DFT results

According to GGA-PBE, CuAsF4 (R-3m) has a cell volume per atom of 12.7 Å3/atom.
At the r²SCAN level, SnGeSi4 (Cm, No. 8) (+1.6% uniaxial strain along [100]) shows a lattice parameter a of 11.31 Å, a unit-cell edge length b of 3.973 Å, a lattice parameter c of 13.21 Å, a density ρ of 3.397 g cm⁻³, an average distance from each atom to its closest neighbor of 2.407 Å and a minimum distance from Si to its nearest neighbors of 2.338 Å.
According to GGA-PBEsol, ordered Ge0.5Si2.5N4 (Pm, No. 6) (-3.6% biaxial strain in the (100) plane, other dimensions held) has a strain energy per atom of 52.49 meV per atom and a mean in-plane stress σ_∥ (positive = tensile) of -23.21 GPa.
At the MACE-MPA-0 (machine-learned potential) level, a sheet of InSbSTe2 (on the lattice of BiSbSTe2) (remark: without LO-TO splitting) shows an ω_max(Γ) of 193 cm-1.
According to GGA-PBEsol, CoNiGeSi (Pm, No. 6) has a cell volume per atom of 12.3 Å3/atom.
At the DFT-LDA level, TiMoSSe3 (P3m1, No. 156) shows a DOS within ~0.2 eV of E_F of 0.240 states/eV per atom.
According to GGA-PBE, Zn5Se2Te3 (I-4m2) has a harmonic mean of the directional hole effective masses of 0.182 m₀, a Hill shear modulus of 23.83 GPa, a polycrystalline Young's modulus (Hill) of 61.32 GPa, a c11 of 86.03 GPa and a c12 of 21.16 GPa.
At the DFT-LDA level, HgCdSSe (Pmm2) (on the lattice of HgZnSSe) shows a lowest zone-centre optic mode frequency (negative when imaginary) of -37.26 cm-1.
At the GGA-PBEsol level, LaLuAl2O6 (R32, No. 155) shows a lowest zone-centre optic mode frequency (negative when imaginary) of -124.4 cm-1, a mean high-frequency relative permittivity of 4.365, a long-wavelength refractive index n_∞ averaged over polarisation directions of 2.089 and an extraordinary minus ordinary refractive index of -0.041.
According to revPBE, ordered Mo0.375W0.625N (P-3m1, No. 164) (remark: doubtful: it includes the strain energy of another functional's geometry) has an E − E(Cm ordering) of 8.602 meV per atom.
At the r²SCAN level, AlB2-type YB2 (-3% uniaxial strain along [11-20]) shows a cell volume per atom of 11.9 Å3/atom. When unstrained YB2 (P6/mmm) is measured, the volume is 12.12 Å³/atom (diffraction).
At the r²SCAN level, antiperovskite Co3ZnC (remark: doubtful) shows a cell volume per atom of 10.7 Å3/atom.